First-principles data

formula; space group; case; functional; remark; result; experimental value
Ba2ZnBi2; Ibam; +2.4% uniaxial strain along [010], other dimensions held; HSE06; -; "computed direct band gap 0.851 eV; strain energy E_s 3.610 meV per atom; uniaxial stress σ (positive in tension) 1.317 GPa"; -
OsMo₂Te₄; P1̄; -; HSE06; -; computed direct band gap 0.918 eV; -
NbCuN₂; R3̄m; -; HSE06; -; computed direct band gap 1.556 eV; -
Lu2Nb2SiO9; C2/m; -; HSE06; -; computed direct band gap 1.259 eV; -
hexagonal BN; -; +1.5% uniaxial strain along [1-100], other dimensions held; HSE06; -; computed direct band gap 4.735 eV; BN (hexagonal (layered), P63/mmc): smallest direct gap = 6.42 eV (film, 300 K, photocurrent excitation spectroscopy)
Pb₃MgSe₂Te₂; R3m; -3% biaxial strain in the (10-10) plane; HSE06; -; "computed direct band gap 1.090 eV; strain energy E_s 12.71 meV per atom; average of the two in-plane principal stresses (tension taken as positive) -1.993 GPa"; -
Mg3GeO; Pm-3m; -; rMGGAC; doubtful: the gap is so narrow that the bands may be crossed or inverted; computed direct band gap 0.137 eV; -
Ca₂SOCl₂; C2; -; PBEsol+D3; -; computed direct band gap 2.780 eV; -
ordered Ga₀.₃₇₅Al₀.₆₂₅P₀.₁₂₅As₀.₈₇₅; Pm; +0.8% uniaxial strain along [001]; HSE06; -; "computed direct band gap 1.923 eV; strain energy E_s 0.562 meV per atom; uniaxial stress σ (positive in tension) 1.338 GPa"; -
PbGe₂Br₆; C2/m; -; HSE06; doubtful: the cells may differ in a second way, such as a distortion that only some of them made, so their differences needn't come from the stated change; computed direct band gap 4.151 eV; -
HgPbSSe; P3m1; -; GW (G₀W₀@HSE06); -; computed direct band gap 1.558 eV; -
ZrMo2O8; P-3m1; at 1.5 GPa; r2SCAN0; -; computed direct band gap 5.651 eV; -
dimorphite (As₄S₃); -; at 1.5 GPa; PBE0; -; computed direct band gap 3.252 eV; -
Mo₃S₄Se₂; Cm; -; HSE06+D3; -; computed direct band gap 1.913 eV; -
AlAgS₂; Amm2; on the lattice of AgAlSe2; SOGGA; doubtful: a control may not isolate what it is meant to, or may not be quite as described; computed direct band gap 0.497 eV; unstrained AlAgS2 (I-42d): band gap = 3.13 eV (single crystal, room-temperature gap)
CoLiCs₂I₆; P3̄m1; -; PBEsol; -; computed direct band gap 0.897 eV; -
In3GaTeS3; Pm; -1% biaxial strain in the (001) plane; PBEsol; -; computed direct band gap 1.125 eV; -
SnAs₄Se₇; P3̄m1; +1.2% uniaxial strain along [11-20]; B1WC; -; computed direct band gap 0.785 eV; -
CO2; C2/c; at 1.5 GPa; revM11; -; computed direct band gap 13.82 eV; -
stibnite Sb₂S₃; -; -; HSE06+D3(BJ); -; computed direct band gap 1.982 eV; smallest direct gap = 1.72 eV (single crystal, direct, optical absorption)
Al₄Ga₂As₅P; P3m1; -; LC-ωPBE; -; computed direct band gap 6.791 eV; -
TeSe₃O; P1; at 1 GPa; RS-DDH; -; computed direct band gap 1.710 eV; -
La2Sn2O7; Fd-3m; +1.5% uniaxial strain along [110]; GW (G₀W₀@r2SCAN); -; computed direct band gap 4.544 eV; unstrained La2Sn2O7 (pyrochlore, Fd-3m): band gap = 4.3 eV
Li2MgSiTe4; I-4; -; HSE12; -; computed direct band gap 2.965 eV; -